When La3SbSe2 [P-3m1] is calculated with r2SCAN+rVV10, the stiffness matrix element C11 is 115 GPa, the stiffness matrix element C12 is 37.0 GPa, the stiffness matrix element C13 is 54.3 GPa, the stiffness matrix element C33 is 95.8 GPa, the stiffness matrix element C44 is 57.7 GPa and the stiffness matrix element C14 is 25.5 GPa. We ran r²SCAN on K2Zn2Mo3O12 [P21/c] and found that its convex hull distance ΔE_hull is 0.0 meV per atom, its E_coh per atom is 5.04 eV per atom and its mass per unit volume is 3.75 g/cm³. When SrYCoO₄ [Cmcm] is calculated with HSE, the theoretical smallest direct gap is 2.75 eV and the theoretical E_g^SOC is 2.72 eV. We ran r2SCAN+U on Mn₂HfGe₄O₁₂ [P4/nbm] and found that its ΔH_f is -2.3 eV per atom. When Ta2NbTe2Se4 [P3m1] is calculated with r2SCAN+rVV10, the centre of gravity of the occupied Te 5p states with respect to the Fermi energy is -2.70 eV, the Se 4p electron count per atom (filled states) is 4.4 and the centre of gravity of the occupied Se 4p states with respect to the Fermi energy is -3.21 eV. When Ba₂Gd₂Co₄O₁₁ [P2/m] is calculated with r2SCAN+U (remark: metallic, and in good metals electrons carry most of the heat), the ratio of bulk to shear moduli (K/G) is 1.97, the longitudinal sound velocity is 5.90 km/s, the S-wave velocity V_S is 3.24 km/s, the average acoustic velocity is 3.61 km/s, the θ_D is 467 K and the theoretical minimum κ_L is 1.3 W/m·K. As measured, SrTe (Fm-3m) has a bulk modulus of 39.5 GPa (powder). When CsCl-type SrTe [Pm-3m] is calculated with r2SCAN+rVV10, the K_0 is 40 GPa. We ran r²SCAN on Na₂TiV₂S₆ [C2/m] and found that its average Bader volume per Na atom is 9.2 Å3, its average Bader volume per Ti atom is 8.9 Å3, its average Bader volume per V atom is 9.5 Å3 and its average Bader volume per S atom is 27.5 Å3. We ran HSE on RbTlTeSe₄ [Cm] and found that its theoretical smallest direct gap is 1.53 eV, its theoretical E_g^SOC is 1.27 eV and its theoretical minimum direct band gap with spin-orbit coupling is 1.47 eV. When BaAgIn3 [Cmcm] is calculated with r²SCAN, the average Bader volume per Ba atom is 29.0 Å3, the average Bader volume per Ag atom is 26.7 Å3 and the average Bader volume per In atom is 28.5 Å3. When Ca₂MnTa₂O₈ [C2/c] is calculated with r2SCAN+U, the stiffness matrix element C44 is 61.5 GPa, the stiffness matrix element C55 is 48.0 GPa, the stiffness matrix element C66 is 31.9 GPa, the stiffness matrix element C15 is 19.5 GPa, the stiffness matrix element C25 is -2.9 GPa and the stiffness matrix element C35 is 20.5 GPa. We ran r²SCAN on HfGeSi [Cmcm] and found that its average Bader volume per Hf atom is 13.8 Å3, its average Bader volume per Ge atom is 19.5 Å3 and its average Bader volume per Si atom is 17.8 Å3. When Sc₁₂MoC₇ [R-3] is calculated with r²SCAN, the wavelength of the reflectance dip is 410 nm and the reflectivity at the dip is 30 %. We ran r²SCAN on Eu₃Au₂ [R-3] and found that its N(E_F) with SOC is 0.83 per eV per atom. We ran r2SCAN+rVV10 on Ba₁₂P₅N₂ [C2/m] and found that its stiffness matrix element C44 is 3.3 GPa, its stiffness matrix element C55 is 15.0 GPa, its stiffness matrix element C66 is 9.3 GPa, its stiffness matrix element C15 is -2.2 GPa, its stiffness matrix element C25 is 0.8 GPa and its stiffness matrix element C35 is 2.9 GPa. When BaPt3Ag2 [P6/mmm] is calculated with r²SCAN, the CIE L* is 80, the a* coordinate in CIELAB color space is 0.00, the b* is 3 and the CIELAB chroma is 3.